First-principles data

With HSE06+D3(BJ), we obtain for arsenic-site selenium in monoclinic TeAsI in C2/m (on 1 of 12 sublattice sites) (remark: doubtful) a computed widest band gap in the vicinity of the Fermi level of 0.329 eV.
With DFT-HSE06, we obtain for a (001)-oriented surface of monoclinic Al2O3 in P21/c (5.0 Å thick) an ionisation energy of 8.1 eV.
Calculations on a (11-20)-oriented surface of rhombohedral SrGeF6 in R-3m (3.6 Å thick) with DFT (LDA) yield an ionisation energy of 9.3 eV.
Calculations on a sheet of Sb2SSe2 in R-3m (1 layer) with HSEsol yield a computed direct band gap of 1.152 eV. When Sb2SSe2 (alloy, Pnma) is measured, the band gap is 1.25 eV (nanostructure, optical absorption).
Calculations on a neutral vacancy on the aluminum sublattice (next to 4 P) in monoclinic In3Al3P5Sb in Cm (36 atoms/cell) with DFT-HSE06 (remark: doubtful: a missing or small moment may come from starting with too little spin, or none) yield a computed widest band gap in the vicinity of the Fermi level of 1.403 eV and a computed HOMO-LUMO energy gap ΔEHL of 0.000 eV.
With DFT-r2SCAN, we obtain for a (11-20) film of HgZn2S3 (about 8 Å thick, orientation given in the ordered crystal's axes, with tellurium in place of the outermost sulfur) an ionisation energy of 5.8 eV.
With DFT-HSE06, we obtain for a neutral interstitial argon atom in rhombohedral ScZr4Se8 in R-3m (26-atom cell, chemical potentials of the pure elements) (remark: doubtful: it includes the strain energy of another functional's geometry) an energy of formation of 2.7 eV.
With AM05, we obtain for Hg substituting for In (site 1 of 2) in In2AlP3 in C2221 (1 in 8) (remark: doubtful: it includes the strain energy of another functional's geometry) a ΔE_sub of 1.4 eV.
Calculations on a (001)-oriented surface of orthorhombic CoGa2Al6 in Immm (18.7 Å thick) with DFT-HSE06 (remark: doubtful: it includes the strain energy of another functional's geometry) yield a γ_surf of 1.0 J/m².
Calculations on carbon-site silicon in trigonal Ti3ZnCN in P-3m1 (on 1 of 8 sublattice sites) with HSEsol yield a density of states within about 0.4 eV of the Fermi energy of 0.297 states/eV per atom.
With DFT-HSE06, we obtain for a neutral vacancy on the germanium sublattice (site 3 of 3) in monoclinic Ge5Se6 in C2/m (33 atoms/cell) a density of states within about 0.4 eV of the Fermi energy of 0.349 states/eV per atom.
With r²SCAN+D3(BJ), we obtain for NpOI in P4/nmm a max. atomic spin moment ms of 3.356 μB.